| compound | space group | system | functional | remark | result | observed |
|---|---|---|---|---|---|---|
| CoCl2 | - | sheet, -1.5% uniaxial strain along a shortest lattice vector | DFT-PBEsol | - | mean NN distance 2.377 Å; thickness between the outermost atoms 2.671 Å; minimum distance from Co to its nearest neighbors 2.377 Å; longest Co–neighbour distance in the first coordination sphere 2.394 Å; transverse in-plane strain ε_trans 1.187 % | - |
| orthorhombic PbBa2O4 | Pbam | in the Sr2PbO4 lattice | DFT-PBEsol | without LO-TO splitting | maximum zone-center phonon frequency (no LO-TO splitting) 555 cm⁻¹ | - |
| trigonal ScBiAu2O4 | P-3m1 | - | SevenNet-l3i5 (machine-learned potential) | - | volume 16.4 A^3/atom | - |
| orthorhombic NbCu3Te2S2 | Cmm2 | - | DFT-PBEsol | - | calculated minimum direct band gap 1.429 eV | - |
| rhombohedral AgLi4F5 | R-3m | - | PET-MAD-S 1.6 (machine-learned potential) | - | VRH shear modulus G 17.15 GPa; E_VRH 47.78 GPa; stiffness matrix element C11 132.1 GPa; stiffness matrix element C12 47.35 GPa; stiffness matrix element C13 36.45 GPa; stiffness matrix element C33 163.5 GPa | - |
| trigonal GaIn3S4 | P3m1 | - | PBEsol+D3 | - | hole effective mass (harmonic mean over directions) 0.254 mₑ | - |
| rhombohedral GeSi4 | R-3m | +1.5% uniaxial strain parallel to [1-100] | PBE0 | - | calculated minimum direct band gap 2.369 eV | - |
| hexagonal MoSSe | P-6m2 | +3% (0001) biaxial strain | GLLB-SC | doubtful: the gap is so narrow that the bands may be inverted | m_e* 0.54 mₑ | - |
| Pb2ZrTiO6 | P4/mmm | - | DFT-PBE | doubtful: it includes the strain energy of another functional's geometry | formation energy per atom -2.34 eV atom⁻¹ | - |
| MgCu3O4 | P-43m | at 12 GPa | vdW-DF-cx | - | total magnetic moment per atom 0.00 Bohr magnetons per atom | - |
| NbS2Cl2 | C2/m | -2.4% uniaxial strain along [100], other dimensions held | r²SCAN+D3(BJ) | - | hole effective mass (harmonic mean over directions) 2.322 mₑ; E_strain 3.816 meV/atom; uniaxial tensile stress (negative in compression) -2.198 GPa | - |
| rhombohedral ZrHfCa2S6 | R3 | external pressure of 8 GPa | DFT-PBE | - | calculated minimum direct band gap 1.464 eV | - |
| SiGe | R-3m | +1% biaxial strain in the (10-10) plane | PET-OMat-S (machine-learned potential) | without LO-TO splitting | maximum zone-center phonon frequency (no LO-TO splitting) 467 cm⁻¹ | Si0.5Ge0.5 (diamond-type random alloy, Fd-3m): highest zone-centre phonon = 490 cm⁻¹ (film, 300 K, Raman scattering) |
| orthorhombic Al8CuRh2Ti | Cmmm | - | PET-OMAD-S (machine-learned potential) | - | formation energy per atom -0.33 eV atom⁻¹ | - |
| rhombohedral Al9Gd2Ca3 | R3m | - | PBE+U | - | max. atomic spin moment m_s 7.070 μ_B | - |
| MgSc2HfO6 | P-3m1 | on the lattice of MgAl2HfO6 | HSE03 | - | calculated electronic band gap 4.35 eV | - |
| cubic Zn4Mn | Im-3m | - | WC | not the ground state | total magnetic moment per atom 0.00 Bohr magnetons per atom | - |
| orthorhombic Cr2WTaP4 | Amm2 | +4.5% shear deformation between [100] and [010] | optB88-vdW | - | calculated electronic band gap 0.00 eV | - |
| monoclinic Si2GeO6 | C2 | +1.6% (001) biaxial strain | B3LYP | - | calculated minimum direct band gap 7.187 eV | - |
| trigonal GeSc4Te7 | P-3m1 | +1.6% (0001) biaxial strain | vdW-DF-cx | - | hole effective mass (harmonic mean over directions) 0.500 mₑ; E_strain 4.108 meV/atom; mean in-plane normal stress in the tension-positive convention 1.264 GPa | - |
| Ge5Si3 | Cm | +1.5% uniaxial strain along [100] | GFN1-xTB (tight binding) | - | volume 23.5 A^3/atom | - |
| trigonal TiSSe | P3m1 | - | DFT (LDA) | - | DOS near E_F (about ±0.2 eV) 0.268 states/eV per atom; average Fermi velocity 3.703 10⁵ m/s | - |
| monoclinic Al2In5N7 | C2 | +0.8% (001) biaxial strain | DFT-PBEsol | - | calculated minimum direct band gap 0.480 eV | - |
| rhombohedral Bi3SbTe6 | R3m | -1% (0001) biaxial strain | HSE03 | - | calculated minimum direct band gap 0.631 eV | - |
| cubic MnMo2Si | Fm-3m | - | DFT-PBEsol | not the ground state | volume 13.5 A^3/atom | - |
| MoWCdO6 | - | 2D sheet | DFT-r2SCAN | - | mean NN distance 1.902 Å; thickness between the outermost atoms 7.851 Å; lattice parameter a 4.896 Å; mean W-site bond distance (CN = 4) 1.900 Å | - |
| NaCl-type AlAs | - | - | revPBE+D3(BJ) | - | B_0 97 GPa | AlAs (F-43m): bulk modulus = 74 GPa (X-ray diffraction in a diamond anvil cell) |
| monoclinic Zr5CN4 | C2/m | +3% (001) biaxial strain | DFT-PBEsol | - | lattice parameter a 11.06 Å; b-axis length 3.335 Å; cell parameter along the c axis 7.862 Å; theoretical density 6.946 g cm⁻³; mean NN distance 2.275 Å; minimum distance from Zr to its nearest neighbors 2.263 Å | - |
| rhombohedral Ga16FeMn9 | R3m | - | DFT-PBE | - | formation energy per atom -0.03 eV atom⁻¹ | - |
| rhombohedral Sb | R-3m | external pressure of 3 GPa | MS2 | doubtful | DOS near E_F (about ±0.2 eV) 0.181 states/eV per atom | - |
| Ag2GeS3 | Cc | - | SevenNet-0 (machine-learned potential) | without LO-TO splitting | maximum zone-center phonon frequency (no LO-TO splitting) 383 cm⁻¹ | - |
| bcc Fe | - | - | SevenNet-0 (machine-learned potential) | - | VRH shear modulus G 55.56 GPa; E_VRH 139.7 GPa; stiffness matrix element C11 120.9 GPa; stiffness matrix element C12 83.15 GPa; stiffness matrix element C44 110.1 GPa; ν (Hill average) 0.257 | shear modulus = 83 GPa (bcc), Young's modulus = 200 GPa (α), C11 = 241 GPa (α, 298 K), C12 = 135.4 GPa (single crystal, 300 K), C44 = 116 GPa (bcc, 250 K), Poisson's ratio = 0.28 (α, bcc) |